Computed values

Formula & Space group & Case & Theory & Result & measured \\
\hline
2H-WSSe & - & neutral selenium vacancy, supercell of 24 atoms & PBE0@PBE & computed largest gap near EF 1.575 eV; computed occupied-unoccupied gap 1.575 eV & WSSe (P3m1): optical gap = 1.84 eV (film, 1 layer, photoluminescence band centre) \\
ordered Mg0.2Cd0.2Zn0.6S(11-20) surface & R3m & t_film = 5.8 Å & PET-OMat-S (machine-learned potential) & surface formation energy 0.41 J/m2 & - \\
ordered Al0.75In0.25N & P-43m & - & DFT (PBEsol) & cell volume per atom 11.6 A^3/atom & - \\
ordered Hf0.5Zr0.5S2 & P2/m & isolated sheet, 3 layers thick & r²SCAN+D3(BJ)-ATM & conduction band minimum below the vacuum level 5.27 eV & - \\
Cu2Sb-type MnAlGe & P4/nmm & (001) surface, 11.7 Å film & DFT (PBEsol) & electronic DOS in a window of about ±0.2 eV centered on the Fermi energy 0.517 states/eV per atom; spin polarization near EF -8.16 %; highest spin magnetic moment among all atomic sites 1.969 μ_B & - \\
Ba2OS & R-3m & - & DFT (PBEsol) & a 4.161 Å; unit cell dimension c 20.69 Å; ρ 5.182 g/cm3; average nearest-neighbor distance 2.897 Å; minimum distance between any two atoms 2.831 Å & - \\
sinoite (Si2N2O) & - & (010) surface plane, t_film = 5.5 Å & DFT (PBEsol) & IP 6.42 eV & - \\
ilmenite-type CoTiO3(0001) surface & - & t_film = 18.4 Å & DFT (PBEsol) & average nearest-neighbor distance 1.892 Å; vertical distance between the film's topmost and bottommost nuclei 16.70 Å; minimum distance between any two atoms 1.824 Å & - \\